Cu2GeSe3 (Cm) by SevenNet-0 (machine-learned potential) → volume 22.2 Å³ per atom; vs expt.: Cu2GeSe3 (Cc): volume = 21.48 Å³/atom (293 K, diffraction)
AlNbNiRu (F-43m) by r2SCAN → formation energy -0.48 eV per atom
Ag$_3$Te$_2$ (P-42$_1$m), (001)-oriented surface, thickness t = 5.1 Å by MS-B86bl → density of states within about 0.2 eV of the Fermi level 1.028 states/eV per atom
Co$_3$FePt$_4$ (I4/mmm), Ir replacing Co (next to 4 Co and 8 Pt), site fraction 1/12 by r2SCAN (remark: doubtful: it includes the strain energy of another functional's geometry) → substitution energy 0.54 eV